First-principles data

Calculations on orthorhombic La<sub>2</sub>Zn<sub>2</sub>Al<sub>4</sub>SiGe (Amm2) with HSE06 yield a calculated bandgap energy of 0.00 eV.
Calculations on hexagonal PbTe (P6<sub>3</sub>/mmc) (-1.2% (11-20) biaxial strain) with rev-vdW-DF2 (remark: without LO-TO splitting) yield a highest-frequency Γ mode without LO–TO splitting of 105 cm⁻¹. Experimentally, unstrained PbTe (rocksalt, Fm-3m) has a highest zone-centre phonon of 31.46 cm⁻¹ (296 K, inelastic neutron scattering).
Calculations on orthorhombic Nb<sub>4</sub>CN<sub>3</sub> (Fmm2) with r2SCAN+SOC yield a formation energy of -1.09 eV per atom.
With PBEsol, we obtain for ZrPt5As (P4/mmm) an elastic modulus C<sub>33</sub> of 263.3 GPa, an elastic modulus C<sub>44</sub> of 47.96 GPa, a Poisson's ratio (Hill) of 0.382, a polycrystalline longitudinal sound velocity of 4.155 km/s, a v<sub>t</sub> (polycrystal) of 1.816 km/s and a Debye temperature derived from elastic moduli of 240.5 K.
With HISS+SOC, we obtain for orthorhombic Cu<sub>2</sub>CdSnS<sub>2</sub>Se<sub>2</sub> (Fmm2) a calculated bandgap energy of 1.45 eV.
Calculations on Au5Sn (R32) (+0.75% uniaxial strain along [0001]) with PBEsol+D3(BJ) yield an average DOS within approximately ±0.2 eV of the Fermi level of 0.275 states/eV per atom.
Calculations on monoclinic WRuN (P2/m) with PET-OMAD-S (machine-learned potential) yield a G<sub>VRH</sub> of 135.5 GPa, an E<sub>Hill</sub> of 356.3 GPa, a Poisson's ratio (Hill) of 0.315, a polycrystalline longitudinal sound velocity of 5.868 km/s, a v<sub>t</sub> (polycrystal) of 3.050 km/s and a Debye temperature derived from elastic moduli of 452.0 K.
With optB88-vdW, we obtain for monoclinic BiSbTe<sub>3</sub> (P2<sub>1</sub>/m) a calculated bandgap energy of 0.57 eV.
With r2SCAN, we obtain for monoclinic Ra<sub>2</sub>AsPH<sub>2</sub> (Pm) a V/N of 28.0 Å3/atom.
Calculations on PdFe8 (I4/mmm) with r2SCAN+rVV10 yield a net magnetization of 2.47 μ_B/atom.
With SevenNet-l3i5 (machine-learned potential), we obtain for LiNiTe2 (R-3m) a bulk modulus B<sub>0</sub> of 40 GPa.
With PET-MAD-S 1.6 (machine-learned potential), we obtain for cubic Ra<sub>2</sub>ZrSnO<sub>6</sub> (Fm-3m) a V/N of 15.3 Å3/atom.
With PET-OMat-S (machine-learned potential), we obtain for rhombohedral Ru<sub>2</sub>AlCu (R-3m) a G<sub>VRH</sub> of 76.05 GPa, an E<sub>Hill</sub> of 201.9 GPa, an elastic modulus C<sub>11</sub> of 319.3 GPa, an elastic modulus C<sub>12</sub> of 146.0 GPa, an elastic modulus C<sub>13</sub> of 119.7 GPa and an elastic modulus C<sub>33</sub> of 342.3 GPa.
Calculations on Zr3NiPdCuAl3 (P-6) with r2SCAN yield an electrical resistivity at 300 K of 64.3 μΩ cm.
Calculations on Au4BC (P4/mmm) with PBEsol yield an average DOS within approximately ±0.2 eV of the Fermi level of 0.549 states/eV per atom.
Calculations on AuAsO2 (P21/m) (+1.6% biaxial strain in the (001) plane) with PBEsol yield an E<sub>strain</sub> of 1.381 meV atom⁻¹ and a ⟨σ<sub>∥</sub>⟩ (tension positive) of 0.924 GPa.
Calculations on rhombohedral Cs<sub>3</sub>K<sub>2</sub>AgSb<sub>2</sub> (R-3m) with LDA (remark: without LO-TO splitting) yield a highest-frequency Γ mode without LO–TO splitting of 192 cm⁻¹.
With PBE0, we obtain for chalcopyrite ZnGeP<sub>2</sub> a calculated smallest valence-to-conduction band gap at the same k-point of 2.734 eV. Measurements on it find a smallest direct gap of 2.39 eV (300 K, reflectance spectra).
Calculations on monoclinic AuGeTaO<sub>5</sub> (C2/c) with r2SCAN yield a mean Au-site bond distance (CN = 7) of 2.618 Å.
With SevenNet-l3i5 (machine-learned potential), we obtain for LaFeAl4Ge2 (R-3m) a lowest Γ-point phonon frequency excluding acoustic modes (imaginary reported as negative) of 63.75 cm⁻¹.
With r2SCAN+SOC, we obtain for tetragonal Sc<sub>6</sub>OsRu<sub>3</sub>Au<sub>2</sub> (I4mm) a V/N of 17.2 Å3/atom.
Calculations on YAgS2 (Pmm2) with PBEsol yield a lowest Γ-point phonon frequency excluding acoustic modes (imaginary reported as negative) of 67.08 cm⁻¹.
With MACE-MPA-0 (machine-learned potential), we obtain for tetragonal CrAu<sub>2</sub>Pd (P4/mmm) (remark: without LO-TO splitting) a highest-frequency Γ mode without LO–TO splitting of 189 cm⁻¹.
Calculations on tetragonal Zr<sub>2</sub>Co (I4/mmm) with HSE06 yield a bulk modulus B<sub>0</sub> of 111 GPa. In the lab, Zr2Co (tetragonal CuAl2-type, I4/mcm) shows a bulk modulus of 100 GPa (303 K, high-pressure synchrotron XRD).
With WC, we obtain for monoclinic ScMo<sub>5</sub> (C2/m) (under 3 GPa) an average DOS within approximately ±0.2 eV of the Fermi level of 0.676 states/eV per atom.
Calculations on W3Rh2Pt (P4/mmm) with HSE12s yield an average DOS within approximately ±0.2 eV of the Fermi level of 0.358 states/eV per atom.
Calculations on half-Heusler MgPtSb (F-43m) with PET-OMat-S (machine-learned potential) (remark: without LO-TO splitting) yield a highest-frequency Γ mode without LO–TO splitting of 226 cm⁻¹.
With AM05, we obtain for monoclinic PbNb<sub>2</sub>O<sub>6</sub> (C2/m) a v<sub>t</sub> (polycrystal) of 2.651 km/s and a Debye temperature derived from elastic moduli of 358.3 K.
With PBEsol+DMFT, we obtain for hexagonal TiBiS<sub>2</sub> (P-6m2) a calculated bandgap energy of 0.00 eV.
With HSE06, we obtain for orthorhombic BaSrPdAg (Amm2) (+1% (001) biaxial strain) an average DOS within approximately ±0.2 eV of the Fermi level of 0.452 states/eV per atom, a mean Fermi speed of 5.476 10⁵ m/s, an E<sub>strain</sub> of 0.965 meV atom⁻¹ and a ⟨σ<sub>∥</sub>⟩ (tension positive) of 0.471 GPa.
Calculations on rhombohedral ordered Ga<sub>0.5</sub>Al<sub>0.5</sub>Sb (R3m) with r2SCAN+rVV10+SOC yield a V/N of 28.8 Å3/atom.
Calculations on trigonal Sr<sub>3</sub>Ag<sub>2</sub>Mg<sub>2</sub>P<sub>4</sub> (P-3m1) with PET-OMat-S (machine-learned potential) yield a formation energy of -0.86 eV per atom.